PdSe2Br2Cl4 (space group P-1)
functional: HSE06+D3
volume: 30.1 Å³/atom

BiNbO₅ (space group P4/n)
functional: PBEsol
remark: doubtful: the cell is unstable against strain in DFT
elastic stiffness constant C11: 38.74 GPa
elastic stiffness constant C12: 63.79 GPa
elastic stiffness constant C13: 46.06 GPa
elastic stiffness constant C33: 157.3 GPa
elastic stiffness constant C44: -11.67 GPa

AuNa₂Cl (space group Fm3̄m)
functional: HSEsol
wavenumber of the lowest-lying optical phonon at the Brillouin zone centre (negative if imaginary): 72.98 cm-1

K₂RbCsOI₂ (space group I4mm)
functional: SCAN+rVV10
volume: 37.7 Å³/atom

trigonal BaSi2 (space group P-3m1), -0.75% biaxial strain in the (0001) plane
functional: HSEsol
volume: 24.4 Å³/atom
observed: unstrained BaSi2 (P-3m1): volume 25.20 Å³/atom (diffraction)

AgNi₇ (space group Fm3̄m)
functional: PBEsol
remark: without LO-TO splitting
highest optical phonon frequency at Γ: 324 cm-1

Ta3Sn (space group Pm-3n), -1.5% uniaxial strain along [111]
functional: LDA
density of states N(E) averaged over approximately E_F ± 0.2 eV: 1.105 states/eV per atom

HgCdSeTe (space group Pm), +0.8% uniaxial strain parallel to [001]
functional: Stillinger-Weber (force field)
volume: 30.9 Å³/atom

YRbS₂ (space group P6₃/mmc)
functional: r2SCAN50+SOC
volume: 27.0 Å³/atom
observed: YRbS2 (R-3m): volume 26.95 Å³/atom (302 K, diffraction)

GaIn₃Te₂Se₂ (space group R3m)
functional: rVV10
volume: 32.5 Å³/atom

Hf3ZrC (space group Pm-3m)
functional: r2SCAN
bulk modulus B: 143 GPa

LaCuBN (space group P4/nmm)
functional: r2SCAN
ρ: 6.935 g/cm³
⟨d_NN⟩: 1.919 Å
cell length a: 3.725 Å
average distance from the Cu site to its 4 nearest neighbors: 2.268 Å